With DFT-r2SCAN, we obtain for Cs2BeF4 (Pnma) (remark: without LO-TO splitting) a highest zone-center phonon frequency of 841 cm-1.

With DFT-r2SCAN, we obtain for beta-lithium metatitanate (C2/c) (remark: without LO-TO splitting) a highest zone-center phonon frequency of 734 cm-1.

Calculations on Sn3In4O12 (P-1) with DFT-r2SCAN (remark: without LO-TO splitting) yield a highest zone-center phonon frequency of 710 cm-1.

With DFT-r2SCAN, we obtain for lutetium scandate (P63cm) (remark: without LO-TO splitting) a highest zone-center phonon frequency of 712 cm-1.

With r2SCAN+rVV10, we obtain for bismuth diselenide (C2/m) (remark: without LO-TO splitting) a highest zone-center phonon frequency of 243 cm-1.

With DFT-r2SCAN, we obtain for Cd3MgO4 (Cmmm) (remark: without LO-TO splitting) a highest zone-center phonon frequency of 514 cm-1.

With DFT-r2SCAN, we obtain for CsHIF7 (P-1) (remark: without LO-TO splitting) a highest zone-center phonon frequency of 2627 cm-1.

Calculations on ZnIn2SnP4 (I-42m) with DFT-r2SCAN (remark: without LO-TO splitting) yield a highest zone-center phonon frequency of 354 cm-1.

Calculations on BaMnS2 (P4/nmm) with r2SCAN+rVV10 (remark: has imaginary modes; without LO-TO splitting) yield a highest zone-center phonon frequency of 347 cm-1.

With DFT-r2SCAN, we obtain for CdAg2SiSeS3 (Cm) (remark: without LO-TO splitting) a highest zone-center phonon frequency of 499 cm-1.

With r2SCAN+U, we obtain for VO2Te (C2/m) (remark: has imaginary modes; without LO-TO splitting) a highest zone-center phonon frequency of 483 cm-1.

Calculations on cesium fluorosulfate (P21/c) with DFT-r2SCAN (remark: without LO-TO splitting) yield a highest zone-center phonon frequency of 1304 cm-1.

Calculations on scandium oxychloride (Pmmn) with r2SCAN+rVV10 (remark: without LO-TO splitting) yield a highest zone-center phonon frequency of 594 cm-1.

With r2SCAN+U, we obtain for YMnTeO6 (C2/c) (remark: without LO-TO splitting) a highest zone-center phonon frequency of 754 cm-1.

Calculations on CdSb2 (I4122) with r2SCAN+rVV10 (remark: without LO-TO splitting) yield a highest zone-center phonon frequency of 181 cm-1.

With r2SCAN+rVV10, we obtain for tantalum disulfide (P63/mmc) (remark: has imaginary modes; without LO-TO splitting) a highest zone-center phonon frequency of 397 cm-1. Measurements on TaS2 (P63/mmc) find a highest zone-centre phonon of 400 cm⁻¹ (2H, Raman spectroscopy).

With DFT-r2SCAN, we obtain for Co2VGa (Fm-3m) (remark: without LO-TO splitting) a highest zone-center phonon frequency of 246 cm-1.

With DFT-r2SCAN, we obtain for NiSeS (P213) (remark: without LO-TO splitting) a highest zone-center phonon frequency of 383 cm-1.

Calculations on TiCa7N6 (Ibam) with DFT-r2SCAN (remark: without LO-TO splitting) yield a highest zone-center phonon frequency of 750 cm-1.

Calculations on HfAg2Cs2S4 (C222) with r2SCAN+rVV10 (remark: without LO-TO splitting) yield a highest zone-center phonon frequency of 370 cm-1.

With DFT-r2SCAN, we obtain for Al8Fe4Ca (I4/mmm) (remark: without LO-TO splitting) a highest zone-center phonon frequency of 378 cm-1.

With r2SCAN+rVV10, we obtain for Pb4(CO3)Cl6·H2O (P21/m) (remark: without LO-TO splitting) a highest zone-center phonon frequency of 3586 cm-1.

Calculations on SrCaZn2F8 (I-4) with DFT-r2SCAN (remark: without LO-TO splitting) yield a highest zone-center phonon frequency of 479 cm-1.

With r2SCAN+rVV10, we obtain for C7H10O5 (P1) (remark: without LO-TO splitting) a highest zone-center phonon frequency of 3232 cm-1.

With r2SCAN+rVV10, we obtain for MnCuYTe3 (Cmcm) (remark: without LO-TO splitting) a highest zone-center phonon frequency of 199 cm-1.

With r2SCAN+U, we obtain for VP2O7 (Fdd2) (remark: without LO-TO splitting) a highest zone-center phonon frequency of 1356 cm-1.

With DFT-r2SCAN, we obtain for EuOHI (C2/m) (remark: without LO-TO splitting) a highest zone-center phonon frequency of 3745 cm-1.

Calculations on olivine lithium zinc bromide with DFT-r2SCAN (remark: without LO-TO splitting) yield a highest zone-center phonon frequency of 303 cm-1.

Calculations on KAsF6 (R-3m) with DFT-r2SCAN (remark: has imaginary modes; without LO-TO splitting) yield a highest zone-center phonon frequency of 679 cm-1. When KAsF6 (R-3) is measured, the highest zone-centre phonon is 703 cm⁻¹ (powder, infrared absorption).

With r2SCAN+rVV10, we obtain for o'-P2O5 (Pnma) (remark: without LO-TO splitting) a highest zone-center phonon frequency of 1403 cm-1.

Calculations on SnTi3Y4O14 (R-3m) with DFT-r2SCAN (remark: has imaginary modes; without LO-TO splitting) yield a highest zone-center phonon frequency of 784 cm-1.

With DFT-r2SCAN, we obtain for Be3N2 (Ia-3) (remark: without LO-TO splitting) a highest zone-center phonon frequency of 1006 cm-1.